BaCuZn2 [R-3m] by r2SCAN+SOC → density of states within about 0.2 eV of the Fermi energy 0.599 states/eV per atom, avg. Fermi velocity vF 5.367 10⁵ m/s
Ca2LuSbO6 [R-3], neutral O vacancy, 40-atom cell by r2SCAN+D3(BJ)-ATM → calculated maximum gap around the Fermi energy 3.169 eV, calculated electronic gap between occupied and empty levels 3.169 eV
Al4In4PAs7 [No. 160], neutral vacancy on the Al sublattice (V_Al) (site 3 of 4), simulation box of 48 atoms by LDA (remark: doubtful: the moment doesn't fit the electron count, so bands are partly filled on this k-mesh) → calculated electronic gap between occupied and empty levels 0.000 eV
LaScGa6 [P4/mmm], In substituting for Ga (next to 8 Ga and 4 La), 1 in 24 by r2SCAN+SOC → density of states within about 0.4 eV of the Fermi energy 0.418 states/eV per atom
Cu2AgAu2Pd2(001) surface [No. 12], 17.7 Å thick by r2SCAN → density of states within about 0.2 eV of the Fermi energy 0.282 states/eV per atom
CuAl2-type Ta2Ni [I4/mcm], (100) surface, 9.2 Å film by r2SCAN → ⟨dNN⟩ 2.519 angstrom, geometric slab thickness excluding atomic radii 7.597 angstrom, minimum nearest-neighbour distance 2.421 angstrom
Mg2TeO5 [C2/c], neutral Mg-on-Te antisite, 48-atom cell by HSE06 → calculated maximum gap around the Fermi energy 2.547 eV, calculated electronic gap between occupied and empty levels 2.547 eV, total spin moment per cell 4 Bohr magnetons, maximum site-projected spin moment 0.839 Bohr magnetons
GdPt2In [P63/mmc] by r2SCAN → net spin moment 1.8 μB per atom
ScNaCs2H6 [No. 225], neutral vacancy on the H sublattice (V_H), simulation box of 40 atoms by HSE06 → mean outward relaxation of the nearest neighbours around the defect 0.085 angstrom, largest displacement magnitude among host-lattice atoms 0.090 angstrom
PbSrNa2Cl6 [No. 146], neutral Na antisite on the Sr site (Na_Sr), 40-atom host supercell, chemical potentials taken from the elemental phases by MACE-MPA-0+D3(BJ) (machine-learned potential) → E_f 3.3 eV
HfPdSi [P21/m], neutral Si vacancy (next to 6 Hf and 3 Pd), 36-atom cell, from the pure elements by MACE-MPA-0 (machine-learned potential) → E_f 3.0 eV
Zn2Pt3Mg3 [No. 193], Hg incorporated on the Zn sublattice (Hg_Zn), substituted fraction x = 1/8 by PBEsol → density of states within about 0.4 eV of the Fermi energy 0.353 states/eV per atom
SnSi5C6 [Pmm2], Bi substituting for Sn, 1 in 6 by r2SCAN (remark: doubtful) → substitution energy 3.0 eV
PdSmKO3(100) surface [No. 12], 6.3 Å thick by PBEsol+U+D3(BJ)-ATM → valence band maximum below the vacuum level 2.9 eV
SnCu4Sr [No. 216], Fe incorporated on the Cu sublattice (Fe_Cu), substituted fraction x = 1/16 by PBEsol → substitution energy 1.2 eV
ZrY2Mg6 [No. 191], neutral H in an interstitial position (H_i), simulation box of 27 atoms by HSE06 → density of states within about 0.4 eV of the Fermi energy 0.625 states/eV per atom
CaLa2Se4 [I-42d], I substituting for Se, 1 in 16 by HSE06 → calculated maximum gap around the Fermi energy 2.549 eV, calculated electronic gap between occupied and empty levels 0.000 eV
Ga5Al2As4Sb3 [P1], neutral Sb-on-Ga antisite (site 5 of 5), 42-atom cell by LDA → calculated electronic gap between occupied and empty levels 0.000 eV
hexagonal CdTe, Ir incorporated on the Cd sublattice (Ir_Cd), substituted fraction x = 1/18 by DD-r2SCANH (remark: doubtful: the step to a band edge, which was taken from another method's bands, may not hold here) → calculated maximum gap around the Fermi energy 1.272 eV, calculated electronic gap between occupied and empty levels 1.272 eV [expt.: CdTe (P63mc): band gap = 1.47 eV (film, UV-Vis absorption)]
PdVNb6(100) surface [No. 139], 11.4 Å thick by r2SCAN → ⟨dNN⟩ 2.714 angstrom, geometric slab thickness excluding atomic radii 9.189 angstrom, minimum nearest-neighbour distance 2.663 angstrom
CoFe3P4 [No. 6], Ni incorporated on the Co sublattice (Ni_Co), substituted fraction x = 1/4 by r2SCAN (remark: doubtful) → substitution energy -0.2 eV
InGeS3, Te incorporated on the S sublattice (Te_S) in a sheet, x_Te = 4.17% by r2SCAN → calculated maximum gap around the Fermi energy 2.049 eV, calculated electronic gap between occupied and empty levels 2.049 eV
Sr2Cu3S4O [Imm2] by r2SCAN (remark: doubtful: the cell and its end members may not have kept one structure) → energy relative to the composition-weighted average of Sr2Cu3O5 and Sr2Cu3S5 in their Immm forms 90.40 meV per atom
NbLa2MgO6 [No. 148] by PBEsol → elastic stiffness coefficient c33 233.5 GPa, elastic stiffness coefficient c44 32.49 GPa, Hill-averaged Poisson ratio 0.357, polycrystalline P-wave velocity 5.868 km/s, vt (polycrystal) 2.769 km/s, ΘD (elastic) 399.7 K
ZnAu8Hf2 [No. 71] by SevenNet-0 (machine-learned potential) → formation enthalpy -0.4 eV per atom
Zn7Cu2La3(100) surface [No. 12], 4.4 Å thick by LDA → density of states within about 0.2 eV of the Fermi energy 0.996 states/eV per atom
CaMgAsO4F [C2/c], Sb substituting for As, 1 in 4 by HSE06 → calculated maximum gap around the Fermi energy 5.640 eV, calculated electronic gap between occupied and empty levels 5.640 eV
MgAg2SnSe4 [I-42m], As substituting for Se, 25% As by MN15-L → calculated maximum gap around the Fermi energy 0.312 eV, calculated electronic gap between occupied and empty levels 0.000 eV
POF [No. 4], neutral vacancy on the O sublattice (V_O), simulation box of 36 atoms by r2SCAN+D4 → calculated maximum gap around the Fermi energy 3.284 eV, calculated electronic gap between occupied and empty levels 3.284 eV
CsCl-type AlRu, Mo incorporated on the Ru sublattice (Mo_Ru), substituted fraction x = 1/16 by r2SCAN → a-axis length 2.994 angstrom, relative change in mean atomic volume 1.197 %
Pt3Ba2 [No. 64] by r2SCAN+D3(BJ) → density of states within about 0.2 eV of the Fermi energy 0.288 states/eV per atom
Hf3CoGe2 [Pnma], (001) surface, 5.1 Å film by r2SCAN → ⟨dNN⟩ 2.508 angstrom, geometric slab thickness excluding atomic radii 3.886 angstrom, minimum nearest-neighbour distance 2.348 angstrom